Formula & Space group & Case & Functional & V/N [Å³/atom] & measured \\
\hline
SrBaZr2O6 & P4/mmm, #123 & - & PBEsol & 14.4 & - \\
GaAlN2 & P3m1, #156 & P3m1 order with 17% unlike pairs & PET-OMAD-S+D3(BJ) (machine-learned potential) & 10.7 & - \\
Co3V2Si4 & P-3m1, #164 & - & MACE-MPA-0 (machine-learned potential) & 13.4 & - \\
2H-tungsten diselenide & P6_3/mmc, #194 & +4.5% biaxial strain in the (0001) plane & GFN1-xTB (tight binding) & 20.3 & unstrained WSe2 (P63/mmc): volume 20.26 Å³/atom (diffraction) \\
half-Heusler LuAuSn & - & at 3 GPa & PW91 & 23.8 & LuAuSn (F-43m) at ambient pressure: volume 23.58 Å³/atom (diffraction) \\
CrB-type ThPt & - & - & AM05 & 23.8 & - \\
ZrSnSe4 & C2/m & +1% uniaxial strain along [001] & LDA & 24.3 & - \\
Ti5SnC6 & C2/m, #12 & - & PBE & 10.7 & - \\